Task: estimate the OFR2 result for dicobalt silicide (#225) (biaxial ε_∥ = +1%, (001) plane).
Answer: volume 12 Å³/atom
When unstrained Co2Si (Pnma) is measured, the volume is 10.89 Å³/atom (diffraction).

Task: estimate the DFT-LDA result for AuMg5 (#189).
Answer: energy of formation -0.2 eV/atom

Task: estimate the r²SCAN result for ordered Mg0.2Cd0.8S (#82).
Answer: volume 25 Å³/atom

Task: estimate the r²SCAN result for ordered AuBr0.25Cl0.75 (#38).
Answer: hole mass (harmonic mean over directions) 0.317 m_e

Task: estimate the HSE result for CuAl4 (R-3m).
Answer: volume 15 Å³/atom

Q: What does TM give for Hf2TaSe3Te3 (#156) (remark: doubtful: it includes the strain energy of another functional's geometry)?
A: The energy of formation is -0.9 eV/atom.

Q: What does GFN1-xTB (tight binding) give for Ag2HgBr2I2 (#1) (remark: without LO-TO splitting)?
A: The top optical phonon is 160 cm-1.

Task: estimate the SCAN result for Ca2GaGe (#38).
Answer: volume 25 Å³/atom

Task: estimate the PET-OMat-S (machine-learned potential) result for Zr4Mo4Al3Ga (Amm2) (-2.4% biaxial strain in the (001) plane) (remark: without LO-TO splitting).
Answer: top optical phonon 374 cm-1

Task: estimate the r²SCAN result for Mg2NiN2 (#12) (biaxial ε_∥ = -1.5%, (001) plane) (remark: without LO-TO splitting).
Answer: top optical phonon 733 cm-1

Q: What does r²SCAN give for Ga2SeTe2 (#44) ((001) in-plane biaxial strain of +3%, no out-of-plane cell relaxation)?
A: The energy relative to the unstrained cell is 12.31 meV/atom and the mean in-plane stress, positive in tension is 2.010 GPa.

Q: What does WC give for ordered PbSe0.5Te0.5 (#59)?
A: The calculated band gap is 0.4 eV.
As measured, PbSe0.5Te0.5 (alloy, Fm-3m) has a band gap of 0.3 eV (300 K, optical gap).

Q: What does HSE give for In3SbSe2 (#71) (pressurized to 0.5 GPa)?
A: The lowest optical phonon at the zone centre (negative if imaginary) is 23.11 cm⁻¹.

Q: What does HSE give for CaLaPrZn (I4/mmm)?
A: The net moment is 0.6 μB/atom.

Q: What does optB86b-vdW give for AgTl4AlSe8 (#111)?
A: The volume is 29 Å³/atom.

Q: What does HSE give for AuGeTe4 (#12) (biaxial ε_∥ = +2.4%, (010) plane)?
A: The volume is 28 Å³/atom.

Task: estimate the GGA-PBEsol result for 2H-CuAlO2 (P63/mmc) (+1% biaxial strain in the (11-20) plane) (remark: without LO-TO splitting).
Answer: top optical phonon 822 cm-1
As measured, unstrained CuAlO2 (delafossite 3R, R-3m) has a highest zone-centre phonon of 773 cm⁻¹ (powder, 300 K, Raman spectroscopy).

Q: What does DFT-LDA give for CdAs2 (I4122) (-4.5% biaxial strain in the (110) plane)?
A: The energy relative to the unstrained cell is 38.66 meV/atom and the mean in-plane stress, positive in tension is -6.118 GPa.

Task: estimate the HSE12s result for RuO2 (P42/mnm) (+3.6% shear strain between [110] and [001]).
Answer: density of states within about 0.2 eV of the Fermi level 0.150 states/eV per atom

Task: estimate the PET-OMat-S (machine-learned potential) result for ordered Mg0.25Hg0.75S0.25Te0.75 (#38) (remark: without LO-TO splitting).
Answer: top optical phonon 256 cm-1

Task: estimate the HSE result for Ti3MoCuNi (I4/mmm) (-1% biaxial strain in the (110) plane).
Answer: density of states within about 0.4 eV of the Fermi level 0.777 states/eV per atom, energy relative to the unstrained cell 1.575 meV/atom and mean in-plane stress, positive in tension -1.934 GPa

Task: estimate the optB88-vdW result for TaAu (#129) (remark: without LO-TO splitting).
Answer: top optical phonon 177 cm-1

Q: What does r²SCAN give for Au2AgIn2Sn (P-4m2) (-2.25% biaxial strain in the (001) plane, other dimensions held)?
A: The lowest optical phonon at the zone centre (negative if imaginary) is 38.25 cm⁻¹.

Q: What does GGA-PBEsol give for ordered Ba3In0.5Ga0.5O5 (#121) (biaxial ε_∥ = +3%, (001) plane)?
A: The volume is 18 Å³/atom.